First-principles data

* SrZrO2Te (P4/mmm): r2SCAN+D3(BJ) volume 21 Å³ per atom
* Th$_2$Al (I4/mcm): r2SCAN+D3(BJ)-ATM volume 28 Å³ per atom
* HfSnS3Se (P3m1), +2.4% uniaxial strain along [1-100]: HSE06 calculated smallest direct gap 2.144 eV
* MgY2Te4 (P-6m2), +1% biaxial strain in the (0001) plane: MACE-MPA-0 (machine-learned potential) volume 42 Å³ per atom
* ordered Pd$_2$Ge$_{0.5}$Si$_{0.5}$ (P$\bar{6}$m2): PET-OMat-S (machine-learned potential) volume 15 Å³ per atom
* Eu$_3$FeO (Pm$\bar{3}$m), on the lattice of Eu3GaO: PBE mean distance to the nearest neighbour 2.681 Å, mean distance from the Fe site to its 12 nearest neighbours 3.501 Å
* GeSSe, sheet, +1.5% biaxial strain in its plane: PW91 (remark: doubtful) ionization energy 6.3 eV
* ordered Si$_{0.5}$Ge$_{0.5}$O$_2$ (P2$_1$): PBEsol volume 16 Å³ per atom
* Pb$_3$ZrTi$_2$O$_9$ (Pm), +0.75% biaxial strain in the (001) plane: revPBE (remark: doubtful) hole mass (harmonic mean over directions) 0.552 m_e
* Y2CrNiO6 (P21/c): PBE+U lattice constant a 7.645 Å, lattice constant b 5.267 Å, lattice constant c 5.577 Å, β of the conventional cell 90.60 °
* cubic aluminium arsenide: LDA volume 22 Å³ per atom; vs measured: volume = 22.67 Å³/atom (diffraction)
* ReMoO$_6$, free-standing 2D crystal: r2SCAN (remark: doubtful) work function 6.0 eV
* α-tungstic oxide (P4/nmm): PBE calculated smallest direct gap 0.592 eV; vs measured: WO3 (P21/c): smallest direct gap = 3.5 eV (direct optical gap, photoelectrochemical)
* LiNbS$_3$ (R3c): PBEsol volume 19 Å³ per atom
* Zr$_5$C$_2$N$_3$ (R$\bar{3}$m), -1.5% biaxial strain in the (0001) plane: PBEsol density of states within about 0.2 eV of the Fermi level 0.246 states/eV per atom, energy relative to the unstrained cell 9.194 meV/atom, mean in-plane stress, positive in tension -8.079 GPa
* ZrSi2-type hafnium digermanide, -0.5% biaxial strain in the (001) plane: PBEsol volume 17 Å³ per atom; vs measured: unstrained HfGe2 (Cmcm): volume = 18.03 Å³/atom (diffraction)
* CsFe$_2$P$_6$O$_{18}$ (Cm): PBE+U lattice constant a 10.54 Å, lattice constant b 13.59 Å, lattice constant c 6.440 Å, β of the conventional cell 112.6 °
* KLiNb$_2$O$_6$ (R3m): r2SCAN (remark: doubtful) hole mass (harmonic mean over directions) 2.110 m_e
* BiScSeTe$_2$, free-standing 2D crystal: HSE03 (remark: doubtful) electron affinity 4.9 eV
* TiWN$_2$ (Pmm2): r2SCAN volume 10 Å³ per atom
* 4H diamond (carbon): r2SCAN shear modulus (Hill average) 552.0 GPa, Young's modulus (Hill average) 1177 GPa, elastic constant C11 1225 GPa, elastic constant C12 95.54 GPa, elastic constant C13 32.13 GPa; vs measured: C (Fd-3m): shear modulus = 535.7 GPa (295 K, Voigt-Reuss-Hill average of measured elastic constants); C (diamond, Fd-3m): Young's modulus = 1000 GPa
* rhombohedral elemental antimony: PBEsol bulk modulus 45 GPa; vs measured: bulk modulus = 38.3 GPa (298 K)
* ordered Ga$_{0.5}$Al$_{0.5}$N (P3m1): PBE electron effective mass 0.23 electron masses
* LiBiCl4, sheet, +0.75% biaxial strain in its plane: HSE06@PBE ionization energy 8.2 eV